DFT results

cubic KBi2 (No. 227), Sb(Bi), 1 out of 16 by SCAN (remark: doubtful: the k-mesh, or the interpolation on it, may be too coarse) -> average DOS within approximately ±0.4 eV of the Fermi level 0.269 states/eV per atom
cubic Sr2CrVO6 (No. 225) by DFT (PBE) -> cell length a 7.731 Å
monoclinic AlIn2Ga3As6 (No. 8) by hybrid DFT (HSE06) (remark: doubtful: it includes the strain energy of another functional's geometry) -> mixing energy relative to InGaAs2 and AlGaAs2 in the Cm structure 8.426 meV/atom
monoclinic MnRhP4 (No. 10) by DFT-LDA -> cell length a 5.023 Å, unit cell dimension b 2.766 Å, unit cell dimension c 5.712 Å, density 5.896 g cm⁻³, average distance from each atom to its closest neighbor 2.232 Å, lattice parameter β (conventional cell) 90.02 degrees
monoclinic Al5InAs5P (No. 8) by MACE-MPA-0+D3(BJ) (machine-learned potential) -> atomic volume 23.1 Å3/atom
hexagonal NbSiC2 (No. 186) by DFT-LDA -> cell length a 3.181 Å, unit cell dimension c 10.90 Å, density 5.041 g cm⁻³, average distance from each atom to its closest neighbor 1.940 Å, min. internuclear distance 1.902 Å
monoclinic SnGeO4 (No. 14) by PBE+D3(BJ) (remark: doubtful: it includes the strain energy of another functional's geometry) -> formation energy from the elements -1.70 eV/atom
Ti3N2 (R-3c), C substituting for N, 12.5% C by DFT (r2SCAN) -> cell length a 5.195 Å, unit cell dimension c 14.48 Å, average distance from the dopant site to its 6 nearest neighbors 2.118 Å, atomic volume change ΔΩ/Ω0 0.862 %
trigonal CdHg2SeTe2 (No. 156), neutral Se(Te) (next to 1 Cd and 3 Hg), 24-atom cell, μi = μi(pure element) by revPBE+D3(BJ) (remark: doubtful: it includes the strain energy of another functional's geometry) -> formation enthalpy -0.20 eV
orthorhombic HfZrSO3 (No. 38) by DFT (PBE) -> computed electronic band gap 1.41 eV
wurtzite gallium(III) phosphide by HSE06@PBE -> computed direct band gap 2.032 eV; vs observed: GaP (P63mc): band gap 2.19 eV (nanostructure, film, 10 K, photoluminescence excitation)
orthorhombic hafnium orthosilicate (No. 31), (100) surface plane, 7.5 Å thin film by MACE-MPA-0+D3(BJ) (machine-learned potential) -> specific surface energy 1.39 J/m^2
GaAlN2 (P3m1) by HSE06@PBE -> computed electronic band gap 4.29 eV
tetragonal AgCuAl2 (No. 99), (110) surface plane, 9.9 Å thin film by PBE+D3(BJ) (remark: doubtful: it includes the strain energy of another functional's geometry) -> specific surface energy 1.54 J/m^2
BiSbTe3 (R3m), sheet, 3 layers by HSE06@PBE -> computed direct band gap 0.562 eV
SnWO5 (Cm) by DFT (r2SCAN) -> conduction-band effective mass 1.75 m0